First-principles data

- rhombohedral Ca2CdWO6 (R3): PBEsol cell volume per atom 13.0 Å3/atom
- tetragonal strontium tungstate: r2SCANh calculated VBM–CBM gap 5.77 eV
- tetragonal AgPN2 (I-42d): r2SCAN electron effective mass 0.47 m₀
- Fe9Sn2Si (Immm): PBEsol incompressibility 169 GPa
- orthorhombic Pb2CdS3 (Immm): HISS calculated VBM–CBM gap 1.45 eV
- RbTaO3 (Pm-3m): LDA static dielectric constant κ 377.5 [lab value: static permittivity 1500 (300 K, LCR meter)]
- orthorhombic Ca2HgF6 (Immm): LDA (remark: doubtful: it includes the strain energy of another functional's geometry) E_f -3.32 eV atom⁻¹
- IrSnSe4 (P-1): rVV10 cell volume per atom 24.4 Å3/atom
- Cu5SnSb (P4/mmm): PBEsol ρ(300 K) 8.5 micro-ohm cm
- 4H-SiC (P63mc), -1.5% biaxial strain in the (11-20) plane: PET-OMAD-S (machine-learned potential) strain energy per atom 7.837 meV/atom, average in-plane stress (tensile positive) -8.208 GPa
- TaNb2IrNi2 (I4/mmm): SOGGA electronic density of states near the Fermi level (within about 0.4 eV) 0.911 states/eV per atom, mixing energy relative to Nb3IrNi2 and Ta3IrNi2 in the P4/mmm structure -1.632 meV/atom
- L12 MnNi3, -1% uniaxial strain parallel to [110]: optB88-vdW magnetic moment per atom 1.17 μ_B/atom [lab value: unstrained Ni0.75Mn0.25 (Pm-3m): saturation moment per atom 1.02 μB (atomically ordered)]